DFT results

In3S4 (space group Fd-3m) by LDA (VWN) => electronic DOS in a window of about ±0.4 eV centered on the Fermi energy 0.331 states/eV per atom
TiNbAl6 (space group Cmme), at 8 GPa by LDA (VWN) => electronic DOS in a window of about ±0.4 eV centered on the Fermi energy 0.302 states/eV per atom
Hf3N6VZr2 (space group P3m1), +1% biaxial strain in the (0001) plane by HISS => electronic DOS in a window of about ±0.4 eV centered on the Fermi energy 0.254 states/eV per atom, energy difference ΔE with respect to the unstrained lattice 4.682 meV/atom, mean in-plane normal stress in the tension-positive convention 6.252 GPa
Fe2O9Sr3Zr (space group P4/mmm) by r²SCAN => electronic DOS in a window of about ±0.4 eV centered on the Fermi energy 0.116 states/eV per atom, near-E_F spin polarization 43.39 %, largest local spin magnetic moment μ_spin 3.439 μB
Hf2MnPt9 (space group P4/mmm) by rSCAN => electronic DOS in a window of about ±0.4 eV centered on the Fermi energy 0.502 states/eV per atom, near-E_F spin polarization 11.00 %, largest local spin magnetic moment μ_spin 4.166 μB
Co2GaNi (space group P4/mmm), spins up-up-down-down by r²SCAN => electronic DOS in a window of about ±0.4 eV centered on the Fermi energy 0.880 states/eV per atom, largest local spin magnetic moment μ_spin 1.741 μB, energy referenced to the solution from a parallel initial spin alignment 84.94 meV per Co atom
AlC3Cr2Ta2 (space group P6_3/mmc), +1% biaxial strain in the (0001) plane, other dimensions held by GGA-PBEsol => electronic DOS in a window of about ±0.4 eV centered on the Fermi energy 0.473 states/eV per atom, near-E_F spin polarization 9.65 %, largest local spin magnetic moment μ_spin 1.073 μB, energy difference ΔE with respect to the unstrained lattice 3.115 meV/atom, mean in-plane normal stress in the tension-positive convention 4.782 GPa
Pd12Sc3Ti (space group P-3m1) by GGA-PBEsol => electronic DOS in a window of about ±0.4 eV centered on the Fermi energy 0.786 states/eV per atom
GeLa6S2Te3 (space group C2/m), +1.2% uniaxial strain along [010] by HSE => electronic DOS in a window of about ±0.4 eV centered on the Fermi energy 0.370 states/eV per atom, energy difference ΔE with respect to the unstrained lattice 1.054 meV/atom, applied uniaxial stress (σ > 0 for tension) 0.879 GPa
AuPdS4V2 (space group P312), +1% uniaxial strain along [0001] by r²SCAN => electronic DOS in a window of about ±0.4 eV centered on the Fermi energy 0.458 states/eV per atom, energy difference ΔE with respect to the unstrained lattice 1.853 meV/atom, applied uniaxial stress (σ > 0 for tension) 3.551 GPa
As2CuLaNaNi (space group P-6m2), +1.6% biaxial strain in the (0001) plane, other dimensions held by r²SCAN => electronic DOS in a window of about ±0.4 eV centered on the Fermi energy 0.543 states/eV per atom, energy difference ΔE with respect to the unstrained lattice 6.833 meV/atom, mean in-plane normal stress in the tension-positive convention 3.229 GPa
AuCuV10 (space group C2/m) by mBEEF => electronic DOS in a window of about ±0.4 eV centered on the Fermi energy 1.044 states/eV per atom
Ir6Nb4Ta3 (space group R-3m) by optB86b-vdW => electronic DOS in a window of about ±0.4 eV centered on the Fermi energy 0.838 states/eV per atom
V4O9 (space group Pnma), +1% uniaxial strain along [010] by DFT-LDA => electronic DOS in a window of about ±0.4 eV centered on the Fermi energy 0.306 states/eV per atom, near-E_F spin polarization 37.76 %, largest local spin magnetic moment μ_spin 0.942 μB
Ni5Cu7 (space group P3m1), at 4.5 GPa by SOGGA => electronic DOS in a window of about ±0.4 eV centered on the Fermi energy 0.927 states/eV per atom, near-E_F spin polarization -33.47 %, largest local spin magnetic moment μ_spin 0.449 μB
Au2Co2TeO6 (space group C2/m), +4.5% biaxial strain in the (010) plane, other dimensions held by OFR2 => electronic DOS in a window of about ±0.4 eV centered on the Fermi energy 0.142 states/eV per atom, near-E_F spin polarization -40.43 %, largest local spin magnetic moment μ_spin 2.609 μB
O7Si2Ti2 (space group C2/m), +2.25% uniaxial strain along [010] by GGA-PBEsol => electronic DOS in a window of about ±0.4 eV centered on the Fermi energy 0.484 states/eV per atom, near-E_F spin polarization 85.33 %, largest local spin magnetic moment μ_spin 0.692 μB, energy difference ΔE with respect to the unstrained lattice 1.276 meV/atom, applied uniaxial stress (σ > 0 for tension) 1.115 GPa
Hf2Ni4ZnGa (space group P312) by r²SCAN => electronic DOS in a window of about ±0.4 eV centered on the Fermi energy 0.557 states/eV per atom, energy relative to the ordered P-3m1 structure -0.184 meV/atom
Cr3In4Mn4Mo4W (space group P-43m) by GGA-PBEsol => electronic DOS in a window of about ±0.4 eV centered on the Fermi energy 0.920 states/eV per atom, near-E_F spin polarization -40.34 %, largest local spin magnetic moment μ_spin 1.461 μB
FeCr2S4 (space group Fd-3m) by r²SCAN => electronic DOS in a window of about ±0.4 eV centered on the Fermi energy 0.361 states/eV per atom, near-E_F spin polarization 96.07 %, largest local spin magnetic moment μ_spin 3.200 μB [experiment: ordered moment 4.2 μB (for Fe, at 4.2 K, by neutron diffraction, on a powder)]
Co4FeNi8 (space group C2/m), at 8 GPa by GGA-PBEsol (remark: doubtful: the average over energy may be far from the value at the Fermi level itself, and can even change the other way) => electronic DOS in a window of about ±0.4 eV centered on the Fermi energy 1.115 states/eV per atom
Ir5Ta3Ti3W (space group Cmm2), at 10 GPa by MS-B86bl => electronic DOS in a window of about ±0.4 eV centered on the Fermi energy 0.608 states/eV per atom
ordered Mg0.5Cd0.5Zn2Rh4Sn (space group I4/mmm) by r²SCAN => electronic DOS in a window of about ±0.4 eV centered on the Fermi energy 0.333 states/eV per atom, polycrystalline shear modulus in the Voigt-Reuss-Hill approximation 77.90 GPa, VRH Young's modulus 203.8 GPa, elastic constant C11 254.6 GPa, elastic constant C12 143.8 GPa, elastic constant C13 137.2 GPa
Co4FeV3 (space group I4/mmm), at 2.5 GPa by GGA-PBEsol => electronic DOS in a window of about ±0.4 eV centered on the Fermi energy 1.106 states/eV per atom, largest local spin magnetic moment μ_spin 1.149 μB
TiNbSi4 (space group C2/m), -1.5% biaxial strain in the (001) plane by MS2 => electronic DOS in a window of about ±0.4 eV centered on the Fermi energy 0.385 states/eV per atom
MnNi4Te6Zr (space group Pm) by r2SCAN+rVV10 (remark: doubtful) => electronic DOS in a window of about ±0.4 eV centered on the Fermi energy 0.692 states/eV per atom, near-E_F spin polarization 27.83 %, largest local spin magnetic moment μ_spin 3.876 μB
Ni2Cu4Al9 (space group P-3m1), at 10 GPa by WC => electronic DOS in a window of about ±0.4 eV centered on the Fermi energy 0.220 states/eV per atom
Pt4S3Se3Te2 (space group Cm), +5.4% shear strain between [100] and [010] by rev-vdW-DF2 => electronic DOS in a window of about ±0.4 eV centered on the Fermi energy 0.363 states/eV per atom, energy difference ΔE with respect to the unstrained lattice 9.236 meV/atom, stress in shear 2.615 GPa
Fe3Ir13 (space group Amm2) by TM => electronic DOS in a window of about ±0.4 eV centered on the Fermi energy 1.021 states/eV per atom, near-E_F spin polarization 1.16 %, largest local spin magnetic moment μ_spin 2.800 μB
ordered Hf0.75Ti0.25Se1.25Te0.75 (space group P3m1) by DFT-LDA => electronic DOS in a window of about ±0.4 eV centered on the Fermi energy 0.305 states/eV per atom
AgAu2CuNi4Pb8 (space group C2/m), at 2 GPa by optB88-vdW => electronic DOS in a window of about ±0.4 eV centered on the Fermi energy 0.528 states/eV per atom
Mo2Se8Zr (space group C2/m) by r2SCAN+D3(BJ) => electronic DOS in a window of about ±0.4 eV centered on the Fermi energy 0.505 states/eV per atom